First-principles data

We ran HSE06 hybrid DFT on CdNiF4 (Cmmm) and found that its net magnetic moment is 0.3 μB per atom.
When Mn2AuN (R-3m) is calculated with DFT-LDA, the net magnetic moment is 1.1 μB per atom.
When a (001)-oriented surface of Fe2IrRh6 (C2/m) (12.9-Å-thick slab) is calculated with r2SCAN meta-GGA, the net magnetic moment is 0.9 μB per atom.
When hexagonal Fe3Ge is calculated with r2SCAN meta-GGA, the net magnetic moment is 1.8 μB per atom. In the lab, Fe3Ge (P63/mmc) shows a net moment of 1.5 μB/atom (by magnetisation measurements).
We ran r2SCAN meta-GGA on a (11-20)-oriented surface of BaCoF6 (R-3m) (7.3-Å-thick slab) and found that its net magnetic moment is 0.6 μB per atom.
When a (10-10)-oriented surface of EuCdSn (P63mc) (4.2-Å-thick slab) is calculated with LDA+U+SOC, the net magnetic moment is 2.4 μB per atom.
When FeCo2Al8 (Immm) is calculated with TM (remark: not the ground state), the net magnetic moment is 0.1 μB per atom.
We ran r2SCAN meta-GGA on a (11-20)-oriented surface of RuRh2Co (R-3m) (5.3-Å-thick slab) and found that its net magnetic moment is 0.9 μB per atom.
We ran DFT (PBEsol) on RhPtNi2 (I-4m2) and found that its net magnetic moment is 0.4 μB per atom.
When a (100)-oriented surface of Cs2IrFCl5 (I4mm) (3.6-Å-thick slab) is calculated with r²SCAN+D3(BJ), the net magnetic moment is 0.1 μB per atom.
When MnCO3 (P2/c) is calculated with MS-B86bl (remark: not the ground state), the net magnetic moment is 1.0 μB per atom.
When Mg2NiBr6 (C2/m) is calculated with rVV10, the net magnetic moment is 0.2 μB per atom.